DFT results

| formula | space group | system | experimental value | functional | result |
|---|---|---|---|---|---|
| CaCdS2O8 | Amm2 | [100] axis strained uniaxially by -1.2% | - | DFT (PBEsol) | lattice constant a 6.846 Å; lattice constant b 6.905 Å; lattice constant c 6.245 Å; density 3.877 g/cm³; mean distance to the nearest neighbour 1.614 Å; shortest distance from O to its first shell of neighbours 1.479 Å |
| WSSe | - | sheet | - | DFT (PBEsol) | lattice constant a 3.207 Å; mean distance to the nearest neighbour 2.443 Å; height between the outermost atoms 3.243 Å; shortest distance from W to its first shell of neighbours 2.405 Å; longest distance from W to its first shell of neighbours 2.519 Å |
| InAl2N3 | Cmc2_1 | biaxially strained by +1% in the (001) plane | - | DFT (r2SCAN) | lattice constant a 9.858 Å; lattice constant b 5.667 Å; lattice constant c 5.166 Å; density 4.851 g/cm³; mean distance to the nearest neighbour 1.945 Å; shortest distance from N to its first shell of neighbours 1.897 Å |
| Zn2TiSnO6 | R3 | [0001] axis strained uniaxially by +1% | - | DFT (PBEsol) | lattice constant a 5.176 Å; lattice constant c 13.96 Å; density 6.050 g/cm³; mean distance to the nearest neighbour 1.955 Å; shortest distance from Zn to its first shell of neighbours 1.967 Å; longest distance from Zn to its first shell of neighbours 2.236 Å |
| WMoO6 | Cmm2 | starting from Cmm2 polymorph 1 | - | DFT (r2SCAN) | lattice constant a 10.72 Å; lattice constant b 10.74 Å; lattice constant c 3.912 Å; density 5.540 g/cm³; mean distance to the nearest neighbour 1.774 Å; shortest distance from W to another atom 1.782 Å |
| Al3As2Sb | I-4m2 | -1.5% uniaxial strain along [001] | - | DFT (r2SCAN) | lattice constant a 4.156 Å; lattice constant c 17.25 Å; density 3.931 g/cm³; mean distance to the nearest neighbour 2.505 Å; shortest distance from Sb to its first shell of neighbours 2.618 Å; longest distance from Sb to its first shell of neighbours 2.618 Å |
| Mg2TiGeO6 | R3 | - | - | DFT (PBEsol) | lattice constant a 5.017 Å; lattice constant c 13.76 Å; density 4.403 g/cm³; mean distance to the nearest neighbour 1.903 Å; shortest distance from Ge to its first shell of neighbours 1.853 Å; longest distance from Ge to its first shell of neighbours 1.993 Å |
| Ag9InSn2 | P-6m2 | biaxially strained by +2.4% in the (11-20) plane | - | DFT (PBE) | lattice constant a 3.131 Å; lattice constant c 29.50 Å; density 9.010 g/cm³; mean distance to the nearest neighbour 2.947 Å; shortest distance from Ag to its first shell of neighbours 2.923 Å; longest distance from Ag to its first shell of neighbours 3.193 Å |
| Ca2NI | R-3m | - | a = 3.809, c = 21.795 Å | DFT (PBEsol) | lattice constant a 3.757 Å; lattice constant c 21.61 Å; density 4.169 g/cm³; mean distance to the nearest neighbour 2.666 Å; shortest distance from Ca to its first shell of neighbours 2.474 Å; longest distance from Ca to its first shell of neighbours 2.474 Å |
| brookite titanium dioxide | - | - | a = 9.19 Å (oP24, on the paper's own axes), density 4.14 g/cm³ (brookite, specific gravity of mineral) | DFT (PBEsol) | lattice constant a 5.127 Å; lattice constant b 9.186 Å; lattice constant c 5.450 Å; density 4.133 g/cm³; mean distance to the nearest neighbour 1.883 Å; shortest distance from O to its first shell of neighbours 1.865 Å |
| YSc3InN5 | Imm2 | under 10 GPa pressure | - | DFT (r2SCAN) | lattice constant a 3.223 Å; lattice constant b 4.579 Å; lattice constant c 16.01 Å; density 5.741 g/cm³; mean distance to the nearest neighbour 2.236 Å; shortest distance from N to its first shell of neighbours 2.183 Å |
| Pt2GeSi | P2_1/m | biaxially strained by -1.5% in the (010) plane | - | DFT (PBEsol) | lattice constant a 5.575 Å; lattice constant b 3.709 Å; lattice constant c 5.960 Å; density 13.23 g/cm³; mean distance to the nearest neighbour 2.437 Å; shortest distance from Si to its first shell of neighbours 2.401 Å |
| Hf2Ti2CrC5 | R-3m | - | - | DFT (PBEsol) | lattice constant a 3.101 Å; lattice constant c 37.61 Å; density 8.984 g/cm³; mean distance to the nearest neighbour 2.162 Å; shortest distance from C to its first shell of neighbours 2.088 Å; longest distance from C to its first shell of neighbours 2.255 Å |
| InGa3N4 | P3m1 | [0001] axis strained uniaxially by -0.8% | - | DFT (PBE) | lattice constant a 3.311 Å; lattice constant c 21.50 Å; density 6.185 g/cm³; mean distance to the nearest neighbour 1.979 Å; shortest distance from Ga to its first shell of neighbours 1.938 Å; longest distance from Ga to its first shell of neighbours 2.007 Å |
| Ag2BiPS4 | C2/m | - | - | DFT (PBEsol) | lattice constant a 12.33 Å; lattice constant b 3.776 Å; lattice constant c 6.645 Å; density 6.374 g/cm³; mean distance to the nearest neighbour 2.600 Å; β of the conventional cell 100.4 ° |
| GdNi5 | P6/mmm | [11-20] axis strained uniaxially by -3% | unstrained GdNi5 (CaCu5 type, P6/mmm): density 9.07 g/cm³ (X-ray density from lattice constants); unstrained GdNi5 (P6/mmm): a = 4.912, c = 3.965 Å (X-ray diffraction) | DFT (PBEsol) | lattice constant a 4.834 Å; lattice constant c 3.926 Å; density 9.630 g/cm³; mean distance to the nearest neighbour 2.435 Å; shortest distance from Ni to its first shell of neighbours 2.340 Å; longest distance from Ni to its first shell of neighbours 2.425 Å |